Benchmark for NaTc12Br25 (P-1)

Volume: calculated: r2SCAN+rVV10 28.37 Å³/atom | measured: 28.01 Å³/atom (100 K, diffraction)